First-principles data

Compound, Space group, Case, Method, Remark, Result, lab value
(101̄0)-oriented TaRu₅ surface, P6̄2m, 12.3 Å thin film, DFT-PBEsol, -, computed band gap Eg 0.00 eV, -
chalcopyrite-type zinc silicon phosphide, -, -, DFT-r2SCAN, -, bulk modulus 94 GPa, bulk modulus 97.5 GPa (powder)
(100)-oriented ordered Cs₀.₅Rb₀.₅HCl₂ surface, I422, 14.3 Å thin film, DFT (LDA), -, ionization potential (IP) 7.09 eV, -
Li₄Sr₄BiSb₃, I4mm, -, HSE12, -, computed band gap Eg 1.43 eV, -
(010)-oriented Pd₂Sn surface, Pnma, 4.3 Å thin film, BLYP, doubtful: it includes the strain energy of another functional's geometry, surface energy per unit area 0.57 J m⁻², -
U₂PtC₂, I4/mmm, "neutral uranium vacancy defect, supercell size: 25 atoms, reference: pure elements", DFT-r2SCAN, doubtful, E_f 4.56 eV, -
YAgIn₅, P4/mmm, -, HSE12s, -, mean density of states in a window of roughly ±0.4 eV centred on EF 0.369 states/eV per atom, -
Al₂S₃ (aluminium sulfide), R3̄, "germanium-for-aluminum substitution (site 2 of 3), 1 out of 16", MVS, -, net spin magnetic moment per cell 0.992 μ_B; maximum local spin moment 0.293 μ_B, -
ScHf₂Al₉, P4/mmm, "neutral aluminum vacancy defect (site 4 of 4), supercell size: 24 atoms, reference: pure elements", DFT-HSE06, doubtful: it includes the strain energy of another functional's geometry, E_f 1.34 eV, -
NiF4, P-1, "Cl substituting for F (3-fold site), 1 in 28", DFT-r2SCAN, -, computed max. energy gap near EF 2.639 eV; computed energy gap between occupied and unoccupied states 2.639 eV, -
open-framework silicon (Si24), -, "substitutional silver atom (site 2 of 3), 1 out of 36", DFT (LDA), doubtful, net spin magnetic moment per cell 0.001 μ_B; maximum local spin moment 0.000 μ_B, -
Ti₂Ru₄PtAl₃, Cm, "zinc-for-aluminum substitution (next to 3 Al, 8 Ru and 3 Ti), 1 out of 9", DFT-r2SCAN, -, a 7.425 Å; unit-cell parameter b 4.287 Å; unit cell dimension c 9.050 Å; average of the 14 shortest interatomic distances from the doping site 2.788 Å; relative change in mean atomic volume 0.021 %, -
(110)-oriented Ta₅W₄Cu surface, P4/mmm, 6.8 Å thin film, DFT (LDA), doubtful: it includes the strain energy of another functional's geometry, surface energy per unit area 3.37 J m⁻², -
(101̄1)-oriented RuNi₂Cu₂ surface, R3̄m, 6.6 Å thin film, rev-vdW-DF2, -, computed band gap Eg 0.00 eV, -
LaYPd6, P4/mmm, "Zr substituting for Y, 1 in 4", DFT-r2SCAN, -, mean density of states in a window of roughly ±0.4 eV centred on EF 0.287 states/eV per atom, -
YAu, Cmcm, "(100) surface, 7.4 Å film", DFT-HSE06, -, mean density of states in a window of roughly ±0.2 eV centred on EF 0.737 states/eV per atom, -
NiCu₂In, P4/mmm, -, DFT-HSE06, -, mean density of states in a window of roughly ±0.4 eV centred on EF 0.343 states/eV per atom, -
pyrochlore europium stannate, -, "neutral europium vacancy defect, 44-site supercell", DFT-HSE06, -, net spin magnetic moment per cell 39 μ_B; maximum local spin moment 5.968 μ_B, -
(100)-oriented TiRh₂Si surface, I4/mmm, 5.9 Å thin film, MACE-MPA-0 (machine-learned potential), -, surface energy per unit area 2.06 J m⁻², -
(112̄0)-oriented ZnHfN₂ surface, P3m1, 8.1 Å thin film, DFT-r2SCAN, -, ionization potential (IP) 4.52 eV, -
Pd13Al9, P-3m1, "Zn substituting for Al (site 1 of 3), 1 in 18", PET-OMat-S (machine-learned potential), -, substitution energy E_sub 0.61 eV, -
FrNa₂SbS₄, I4̄2m, "phosphorus-for-antimony substitution, 1 out of 4", DFT-HSE06, doubtful: it includes the strain energy of another functional's geometry, substitution energy E_sub -0.69 eV, -
Mo₄GaGeC₂, P6̄m2, -, DFT-PBEsol, -, min. optical phonon freq. at Γ (imag. as negative) 78.79 1/cm, -
MgIn₂Ga₉, P4/mmm, -, DFT-r2SCAN, doubtful: it relaxed to a cell whose proportions differ from the given one's by over 8%, mean density of states in a window of roughly ±0.4 eV centred on EF 0.398 states/eV per atom, -
V₁₂Ga₃Sn, Pmmm, "neutral gallium vacancy defect (site 1 of 2), supercell size: 32 atoms, reference: pure elements", DFT-PBEsol, -, E_f 3.83 eV, -
MnFe₈, I4/mmm, -, DFT-PBEsol, -, magnetization M 1.95 μB/atom, -
(101̄0)-oriented MgSc₂Pd₃ surface, P3̄m1, 4.0 Å thin film, DFT-r2SCAN, -, mean density of states in a window of roughly ±0.2 eV centred on EF 0.545 states/eV per atom, -
Hf₂NbVN₄, Cm, -, DFT-r2SCAN, -, average volume per atom 10.9 A^3/atom, -
SrSiV₂O₈, P3̄, "neutral oxygen vacancy defect (3-fold site), 36-site supercell", DFT-PBEsol, doubtful: the result may have an error that comes from the set-up or the analysis, maximum local spin moment 0.608 μ_B, -
Ca₄Co₄B₃C, I4mm, -, OFR2, -, mean density of states in a window of roughly ±0.4 eV centred on EF 0.469 states/eV per atom, -
Ta4Co5, I4/mmm, "(100) surface, 12.0 Å film", SevenNet-0 (machine-learned potential), -, surface energy per unit area 2.87 J m⁻², -
Rh₂NiAl, Fm3̄m, -, PBEsol+DMFT, -, largest persistent d-electron local moment in the paramagnet 0.548 μ_B; largest equal-time local magnetic moment of any d shell 1.181 μ_B; quasiparticle mass renormalization 1.774, -